Simulation summary

formula & space group & functional & atomic volume [Å3/atom] & experiment \\
\hline
ThAuAl2 & Cmcm & DFT-r2SCAN & 21.4 & - \\
CrB-type CaSi & - & DFT-r2SCAN & 23.6 & volume 24.22 Å³/atom (diffraction) \\
Ta2SeS2 & P21/m & DFT-r2SCAN & 18.9 & - \\
rhombohedral Cd$_{4}$ZnS$_{5}$ & R3m & DFT-r2SCAN & 24.1 & - \\
triclinic CoZr$_{15}$O$_{32}$ & P1 & PBE0 & 11.1 & - \\
orthorhombic Ag$_{2}$SiS$_{3}$ & Cmc2$_{1}$ & DFT-r2SCAN & 21.3 & - \\
hexagonal V$_{2}$GeN & P6$_{3}$/mmc & DFT-PBEsol & 11.4 & - \\
triclinic CuWO4 & P-1 & DFT-r2SCAN & 11.1 & volume 11.10 Å³/atom (diffraction) \\